First-principles data

Q: What does r²SCAN give for Al2GeSe (I-42d) (+2% biaxial strain in the (001) plane)?
A: The unit-cell parameter a is 5.838 angstrom, the lattice constant c is 11.36 angstrom, the ρ is 3.526 g/cc, the mean nearest-neighbor separation is 2.475 angstrom, the minimum first-shell distance around Se is 2.571 angstrom and the maximum distance from Se to its first-shell neighbors is 2.571 angstrom.

Task: estimate the GGA-PBEsol result for Al5P2As2Bi (R3m) (-1.5% biaxial strain in the (0001) plane).
Answer: atomic volume 22.9 Å^3/atom

Q: What does GGA-PBEsol give for lanthanum lutetium oxide (La4Lu2O9) (#164)?
A: The lowest optical phonon frequency at Γ (imaginary shown as negative) is 47.61 cm-1, the direction-averaged optical dielectric constant is 4.828, the orientationally averaged refractive index in the long-wavelength limit is 2.197 and the optical birefringence (extraordinary minus ordinary) is -0.028.

Q: What does r²SCAN give for hafnium indium carbide (Hf2InC) (#160)?
A: The ρ is 11.40 g/cc, the mean nearest-neighbor separation is 2.481 angstrom, the unit-cell parameter a is 3.306 angstrom, the lattice constant c is 22.34 angstrom and the d_min(In–any atom) is 3.143 angstrom.
Measurements on Hf2InC (P63/mmc) find a density of 11.57 g/cm³ (theoretical density from lattice parameters).

Q: What does PET-OMat-S (machine-learned potential) give for strontium hafnium vanadium oxide (SrHfV2O8) (#12)?
A: The atomic volume is 16.1 Å^3/atom.

Q: What does GGA-PBEsol give for intermetallic BaNiCu2 (#160) (remark: without LO-TO splitting)?
A: The ω_max(Γ) is 247 cm-1.

Task: estimate the r²SCAN result for Cs2HfBr2I4 (C2/m).
Answer: ΔEf -1.76 eV per atom

Task: estimate the HSE result for aluminum vanadium oxide (AlVO4) (#63).
Answer: calculated bandgap 4.70 eV

Q: What does GGA-PBEsol give for potassium gold bromide (K3Au2Br) (#123)?
A: The calculated bandgap is 0.20 eV.

Q: What does r²SCAN give for Sc4As3Se (#221)?
A: The electron-phonon coupling strength λ is 0.180 and the electronic mean free path at T = 300 K is 13.61 nm.

Q: What does LDA give for barium molybdenum oxide (BaMoO4) (#63)?
A: The ΔEf is -2.82 eV per atom.
In experiments on BaMoO4 (tetragonal, I41/a), the formation enthalpy is -1516.3 kJ/mol (298 K).

Task: estimate the rSCAN result for Cu3Au-type NbIr3 (at 2 gigapascals).
Answer: atomic volume 14.8 Å^3/atom
As measured, NbIr3 (Pm-3m) at ambient pressure has a volume of 14.75 Å³/atom (diffraction).

Task: estimate the GGA-PBEsol result for scandium indium nitride (Sc3InN4) (#215).
Answer: atomic volume 14.5 Å^3/atom

Task: estimate the r²SCAN result for RbSnH (Ama2) (on the lattice of KSnH).
Answer: lowest optical phonon frequency at Γ (imaginary shown as negative) 50.51 cm-1

Task: estimate the r²SCAN+rVV10 result for orthorhombic Ti3Sn.
Answer: calculated bandgap 0.00 eV

Q: What does MACE-MPA-0 (machine-learned potential) give for tin sulfide (Sn2S3) (#166) (remark: doubtful: it includes the strain energy of another functional's geometry)?
A: The ΔEf is -0.32 eV per atom.
When Sn2S3 (Pnma) is measured, the formation enthalpy is -263.59 kJ/mol (298 K).

Q: What does SevenNet-l3i5 (machine-learned potential) give for Au2SbCuIn2 (#115)?
A: The bulk modulus B is 69 GPa.

Q: What does GGA-PBEsol give for calcium lanthanum zinc arsenide (CaLaZn2As2) (#164)?
A: The atomic volume is 21.6 Å^3/atom.

Q: What does PET-MAD-S 1.6 (machine-learned potential) give for molybdenum phosphide (MoP2) (#36) (+2% biaxial strain in (100), no Poisson relaxation)?
A: The strain energy Es is 13.38 meV/atom and the mean biaxial stress (tension positive) is 6.949 GPa.

Q: What does HSE give for palladium nickel germanide (PdNiGe) (#129) (+0.75% (110) biaxial strain) (remark: without LO-TO splitting)?
A: The ω_max(Γ) is 299 cm-1.

Task: estimate the PET-OMAD-S+D3(BJ) (machine-learned potential) result for HCl (Cmc21) (at 1 GPa).
Answer: lowest optical phonon frequency at Γ (imaginary shown as negative) 66.05 cm-1

Task: estimate the PET-OMAD-S (machine-learned potential) result for intermetallic Ti4GaSn (#187).
Answer: lowest optical phonon frequency at Γ (imaginary shown as negative) 79.30 cm-1

Task: estimate the GW (G₀W₀@PBE) result for CsTiO6I (#149).
Answer: calculated bandgap 4.15 eV

Q: What does r²SCAN give for Na3Li3TePo2 (#44)?
A: The ΔEf is -1.01 eV per atom.

Task: estimate the GGA-PBEsol result for K2GeBr4 (C2/m) (+1% biaxial strain in the (001) plane).
Answer: calculated lowest direct band-gap energy E_dir 2.434 eV

Task: estimate the GGA-PBEsol result for Sc2GaN3 (I4/mmm) (at 3 GPa).
Answer: atomic volume 10.6 Å^3/atom

Q: What does LDA give for rhombohedral BaTiO3 (+1% uniaxial deformation along [11-20])?
A: The atomic volume is 12.4 Å^3/atom.
Experiment gives unstrained BaTiO3 (R3m) a volume of 12.84 Å³/atom (diffraction).

Task: estimate the r²SCAN result for intermetallic SrY2Al9 (#166).
Answer: ΔEf -0.38 eV per atom

Task: estimate the r²SCAN result for barium strontium oxide (BaSr3O4) (#221) (-1% (001) biaxial strain).
Answer: atomic volume 18.1 Å^3/atom

Q: What does HSE06+D3(BJ) give for magnesium tin oxide (MgSnO3) (#11)?
A: The atomic volume is 13.3 Å^3/atom.

Q: What does GGA-PBEsol give for BeZnSeTe (#156) (at 0.5 gigapascals)?
A: The calculated bandgap is 1.34 eV.

Q: What does GGA-PBEsol give for Zr2Ir2BiSb (P-4m2) (remark: doubtful)?
A: The direction-averaged optical dielectric constant is 17.71 and the orientationally averaged refractive index in the long-wavelength limit is 4.208.